Simulation summary

We ran r2SCAN meta-GGA on CuAgP4 (P21/c) and found that its formation energy per atom is -0.10 eV atom⁻¹. Experiment gives SiS2 (Ibam) a formation enthalpy of -250.6 kJ/mol (298 K). We ran HSE06 hybrid DFT on silicon disulfide (SiS2) (I-4) and found that its formation energy per atom is -0.73 eV atom⁻¹. When lithium titanyl arsenate (LiTiO(AsO4)) (Cmme) is calculated with HSE06+D3, the magnetic moment is 0.00 μB per atom. When TlSbSe2 (C2/c) (carriers: both) is calculated with HSE06 hybrid DFT, the smallest vertical energy difference, up to 5 eV, between the electron band and the next band near the conduction band edge in HSE06 is 0.38 eV, the smallest principal hole effective mass (HSE06) is 0.18 mₑ, the largest eigenvalue of the HSE06 hole effective mass tensor is 7.79 mₑ, the assured hole DOS mass m_dh calculated with the HSE06 hybrid functional is 1.47 mₑ, the hole Fermi surface complexity factor (HSE06) is 6.4 and the assured hole complexity factor calculated with the HSE06 hybrid functional is 6.4. When the (0001) surface of BaSnTeO6 (P312) is calculated with r2SCAN meta-GGA (remark: may be polar), the specific surface energy is 2.01 J/m². We ran r2SCAN meta-GGA on VMnCo4Ge2 (I4_1/amd) and found that its magnetic moment is 1.00 μB per atom. Experiment gives AuBr (phase not stated) a cohesive energy of 122.3 kcal/mol, or 2.652 eV per atom (298 K). Experiment gives AuBr (tetragonal) a density of 8.2 g/cm³ (298 K). When AuBr (P4/nmm) is calculated with r2SCAN meta-GGA, the volumetric mass density is 8.58 g/cm^3, the energy relative to the most stable decomposition products is 258 meV/atom and the E_coh is 2.29 eV atom⁻¹. When Ac3Os (P6322) is calculated with anisotropic Eliashberg theory in r2SCAN, the anisotropic Migdal–Eliashberg critical temperature T_c calculated with r²SCAN is 0.4 K. We ran HSE06 hybrid DFT on AgAs2 (C2/m) and found that its volumetric mass density is 6.05 g/cm^3 and its energy relative to the most stable decomposition products is 119 meV/atom. When the (0001) surface of Ge3W4Te8I6 (P312) is calculated with r2SCAN+rVV10, the specific surface energy is 0.12 J/m². When the (001) surface of Fe2Se3S (P21) (no spin) is calculated with r2SCAN+rVV10, the specific surface energy is 1.21 J/m². We ran r2SCAN meta-GGA on SmGaSb2 (C2221) and found that its compression modulus is 66 GPa. We ran Boltzmann equation in PBEsol on Zn2Pt2SnO8 (Pnnm) (temperature: 300) and found that its PBEsol-BTE ⟨κ_lat⟩ at 300 K is 13.78 W m-1 K-1, its lattice thermal conductivity along the least conductive direction at 300 K (BTE, PBEsol) is 6.19 W m-1 K-1, its max/min anisotropy ratio of κ_lat at 300 K from Boltzmann transport calculations using the PBEsol functional is 4.25, its average fractional linewidth Γ/ω at T = 300 K from the phonon BTE with PBEsol force constants is 1.25 % and its fraction of lattice thermal conductivity due to wave-like tunneling at 300 K from the Boltzmann transport equation with PBEsol is 2.28 %. We ran r2SCAN meta-GGA on SrPbLa2Ni2Ru2O12 (P1) and found that its site magnetic moment (max.) is 1.60 μ_B and its lowest energy among non-FM spin configurations, referenced to FM is -10 meV per magnetic atom. When Cu2MnTi2O8 (C2) is calculated with r2SCAN+U, with HSE06's ε∞, the static ε_r is 22.0. We ran r2SCAN meta-GGA on BiCu3S4 (Pmn2_1) and found that its compression modulus is 74 GPa. We ran an optimally tuned hybrid (PBE-based, with a spin-orbit correction) on InAlF4 (Pmc2_1) and found that its calculated band gap indirectness (E_dir − E_g) from the optimally tuned hybrid is 0.67 eV. We ran strained cells' stresses (r2SCAN) on Ca6CBi2 (Fm-3m) (temperature: 900, bands: hse06, carriers: holes, doping: 19) and found that its longitudinal modulus M passed to AMSET is 76 GPa. We ran r2SCAN, from the Fermi surface on Mg2Os4Si5 (Ibam) and found that its mean plasma energy ħω_p is 0.55 eV. When the (10-14) surface of ScNbC2 (R-3m) is calculated with DFT (PBEsol), the specific surface energy is 1.64 J/m². We ran r2SCAN meta-GGA on MnNi2Al3 (P4/mmm) and found that its formation energy per atom is -0.55 eV atom⁻¹. When SrPd2Au4 (I4/mmm) is calculated with r2SCAN meta-GGA, the compression modulus is 116 GPa. We ran DD-r2SCANH with spin-orbit coupling on HfP2S6 (R3) and found that its lowest direct band-to-band transition energy minus band gap in DD-r2SCANH is 0.06 eV. We ran r2SCAN meta-GGA on ZnGa2GeN4 (Pmc21) and found that its max. principal κ_L (300 K, BTE, r2SCAN) is 73.18 W m-1 K-1. We ran Boltzmann equation in PET-MAD, on a structure that the potential relaxed and DFT didn't on NaScS2 (P-3m1) (temperature: 300, grain: 20) and found that its average phonon thermal conductivity at 300 K from Boltzmann transport with an ML potential is 6.32 W m-1 K-1, its κ_L along the highest-κ_L direction (BTE, MLIP, 300 K) is 8.07 W m-1 K-1, its lowest directional lattice thermal conductivity at 300 K from the Boltzmann transport equation with a machine-learning interatomic potential is 2.82 W m-1 K-1, its κ_L anisotropy (max/min) at 300 K from the phonon BTE with an ML potential is 2.87, its Tr(κ_L)/3 of the isotope-pure crystal at 300 K from the phonon Boltzmann equation with an ML interatomic potential is 6.35 W m-1 K-1 and its avg. phonon linewidth/frequency (300 K, BTE, ML potential) is 1.60 %. We ran r2SCAN meta-GGA on GeSi2P4 (I-42m) and found that its modulus of rigidity is 52 GPa and its tensile modulus is 123 GPa. We ran r2SCAN meta-GGA on Sr4Re6O19 (I23) and found that its magnetic moment is 0.00 μB per atom. We ran r2SCAN meta-GGA on MnIr8 (I4/mmm) and found that its formation energy per atom is -0.10 eV atom⁻¹. When Mg5Cu12Al12 (I-43m) is calculated with r2SCAN meta-GGA, the magnetic moment is 0.00 μB per atom. In the lab, LuPO4 (I41/amd) shows a refractive index of 1.675 (at 589 nm, in the basal plane). When zircon-type lutetium phosphate is calculated with r2SCAN, of the electrons alone, at long wavelengths, the linear birefringence is 0.095 and the refractive index n is 1.779. When ScPt2Sn (Fm-3m) is measured, the volume is 17.28 Å³/atom (diffraction). We ran r2SCAN meta-GGA on Heusler ScPt2Sn and found that its volume is 17.7 A^3/atom. When In3O (I4/mmm) is calculated with r2SCAN meta-GGA, the calculated band gap is 0.00 eV.